[PET-MAD-S 1.6 (machine-learned potential)] CaPb₃Se₂S₂ (space group P4/mmm): heat of formation = -1.10 eV/atom
[MACE-MPA-0 (machine-learned potential)] OI-HfO₂: heat of formation = -3.73 eV/atom; vs measured: HfO2 (phase not stated): formation enthalpy = -1145 kJ/mol (298 K)
[r2SCAN+rVV10] Sn₄C₃Ge (space group P3m1) (remark: doubtful: it includes the strain energy of another functional's geometry): heat of formation = 0.72 eV/atom
[DFT-PBEsol] Cd₅S₄Se (space group Cm): heat of formation = -0.60 eV/atom
[DFT-PBE] Al6Se7 (space group P21/m): heat of formation = -0.63 eV/atom
[PET-OMat-S (machine-learned potential)] intermetallic MgCu₂ (space group Fd-3m): heat of formation = -0.14 eV/atom; vs measured: formation enthalpy = -33.55 kJ/mol (calorimetry)
[revPBE] CeFeCoGe₂ (cerium iron cobalt germanide) (space group I-4m2) (remark: doubtful: it includes the strain energy of another functional's geometry): heat of formation = -0.48 eV/atom
[DFT-PBEsol] MgGeSi₂P₄ (space group I-4): heat of formation = -0.15 eV/atom
[DFT-PBE] HfWO₅ (hafnium tungsten oxide) (space group I4mm): heat of formation = -2.62 eV/atom
[SevenNet-0 (machine-learned potential)] Li6CdIn5 (space group P3m1): heat of formation = -0.28 eV/atom
[DFT-PBE] CdMnTe2 (space group I-42d): heat of formation = -0.30 eV/atom
[DFT-PBE] RuRh (space group R-3m): heat of formation = 0.05 eV/atom
[r2SCAN+rVV10] rock-salt PbTe (space group Fm-3m): heat of formation = -0.51 eV/atom; vs measured: formation enthalpy = -16.7 kcal/mol, or -0.362 eV/atom (altaite)
[DFT-PBEsol] Li₂NiTiS₄ (lithium nickel titanium sulfide) (space group P2/m): heat of formation = -1.09 eV/atom
[DFT-PBEsol] intermetallic FePd (space group Pm-3m) (remark: not the ground state): heat of formation = 0.11 eV/atom
[DFT-PBEsol] Ba₂FeWO₆ (barium iron tungsten oxide) (space group Fm-3m): heat of formation = -2.49 eV/atom
[DFT-PBE] In₂Ag₄Cl₅Br (space group P3m1): heat of formation = -0.55 eV/atom
[RPBE] W₃MoO₁₂ (tungsten molybdenum oxide) (space group I4mm): heat of formation = -2.00 eV/atom
[revPBE] ScGaN₂ (scandium gallium nitride) (space group P3m1): heat of formation = -1.10 eV/atom
[PET-OMat-S+D3(BJ) (machine-learned potential)] CdHg₃Cl₈ (cadmium mercury chloride) (space group P-42m): heat of formation = -0.92 eV/atom
[DFT-PBEsol] TiNb₃Si₂C₆ (space group P3m1) (remark: doubtful: it includes the strain energy of another functional's geometry): heat of formation = 0.01 eV/atom
[PET-MAD-S 1.6 (machine-learned potential)] intermetallic Au₄Li (space group R-3m): heat of formation = -0.20 eV/atom
[TPSS] intermetallic AgCu₂In (space group Pm) (remark: doubtful: it includes the strain energy of another functional's geometry): heat of formation = 0.03 eV/atom
[DFT-r2SCAN] intermetallic Zr₃Al (space group Pm-3n): heat of formation = -0.27 eV/atom